DFT results

kieserite-type MgH2SeO5 (C2/c) | GLLB-SC | calculated band gap: 6.4 eV
Y2Mg3Cd5 (Amm2) | DFT-r2SCAN | formation energy: -0.1 eV per atom
PtS (P4$_{2}$/mmc), +1.8% shear strain between [110] and [001] | PET-OMAD-S (machine-learned potential) | energy relative to the unstrained cell: 0.529 meV/atom | shear stress: 0.487 GPa
Sn2AsBr (Pmn2_1, No. 31), +2% (010) biaxial strain, out-of-plane dimension fixed | DFT (LDA) | calculated band gap: 0.5 eV
fcc Pd | MACE-MPA-0 (machine-learned potential) | volume: 16 Å³ per atom [measured: volume 14.75 Å³/atom (diffraction)]
BaTiS$_{3}$ (P3m1) | MACE-MPA-0 (machine-learned potential) | elastic constant C11: 29.31 GPa | elastic constant C12: 85.29 GPa | elastic constant C13: 26.23 GPa | elastic constant C33: 51.29 GPa | elastic constant C44: 15.59 GPa
Sb6Al2N7P (Cm) | DFT-PBE | mean distance from the Sb site to its first shell of neighbours: 2.436 Å
CuAu-ordered GaAlN$_{2}$ | DFT-PBE | density: 4.622 g/cm³ | mean distance to the nearest neighbour: 1.923 Å | lattice constant a: 3.168 Å | lattice constant c: 4.463 Å | shortest distance from Ga to another atom: 1.968 Å